Simulation summary

Compound, Space group, Functional, Atomic volume [Å^3/atom], observed
CuZnGa2Si3BN8, Pc, HSE06, 10, -
ZrSn2O4, "P2_1/c, monoclinic", r²SCAN+rVV10, 15, -
rutile hafnium(IV) oxide, "P4_2/mnm, tetragonal", r²SCAN+U, 13, HfO2 (P21/c): volume = 11.53 Å³/atom (diffraction)
Lu2RuAl, "P4/mmm, tetragonal", r²SCAN, 20, -
V2WSi, "P4_2/mmc, tetragonal", r²SCAN, 14, -
YIr(CN)4, "I4/m, tetragonal", r²SCAN+rVV10, 16, -
Ni4Ge3As, "Pm, monoclinic", GGA-PBEsol, 13, -
ScIrH6, "R-3m, rhombohedral", r²SCAN, 7, -
CaY7Ag2GeSi6As3, "Cm, monoclinic", r²SCAN, 22, -
LaSbO3, "Pnma, orthorhombic", PBE0, 17, -
Cs2CdSnO4, "I-4, tetragonal", r²SCAN, 21, -
Ti16Ru15Cu, "Fm-3m, cubic", r²SCAN, 14, -
red copper oxide, "Pn-3m, cubic", HSE06, 13, volume = 12.97 Å³/atom (diffraction)
Hf4Ta8CuC10, "P2/m, monoclinic", r²SCAN, 12, -
CoNiBeSi, "P2_1, monoclinic", r²SCAN, 10, -
strontium orthoborate, "R-3c, rhombohedral", GGA-PBEsol, 13, volume = 13.48 Å³/atom (diffraction)
Ag37Bi2, "P-3, trigonal", r²SCAN, 18, -
Sc2HfGe3, Cmcm, r²SCAN, 19, -
HfNb4Si2Sb, "I4/mcm, tetragonal", r²SCAN, 17, -
Mg2ZnWN4, "Pmn2_1, orthorhombic", r²SCAN+rVV10, 13, -
vulcanite CuTe, Pmmn, vdW-DF3-opt2, 22, volume = 21.37 Å³/atom (diffraction)
Sc2Hf4Ta2C7, "P-3m1, trigonal", r²SCAN, 13, -
RbAlAs2S5, P1, r²SCAN, 27, -
Mg15MnSe16, Im-3m, r²SCAN, 20, -